| Crystal | Space group | Method | Result | experiment |
|---|---|---|---|---|
| BaMn2Bi2 | I4/mmm, no. 139 | r²SCAN | largest atomic moment 4.28 μB; magnetisation 0.00 T; lead of parallel spins over the best other order -256 meV per magnetic atom | ordered moment = 3.83 μB (ThCr2Si2-type, single crystal, for Mn, 4 K, single-crystal neutron diffraction) |
| Gd2CI | R-3m, no. 166 | r²SCAN | largest atomic moment 7.06 μB; magnetisation 1.81 T; size of the spin polarisation at Fermi level 16 %; lead of parallel spins over the best other order 8 meV per magnetic atom | - |
| BaCoN | Cmcm, no. 63 | r²SCAN | largest atomic moment 1.47 μB; magnetisation 0.00 T; lead of parallel spins over the best other order -7 meV per magnetic atom | - |
| MnRhO3 | Cc, no. 9 | r²SCAN+U | largest atomic moment 3.54 μB; magnetisation 0.89 T; size of the spin polarisation at Fermi level 100 %; lead of parallel spins over the best other order 57 meV per magnetic atom | - |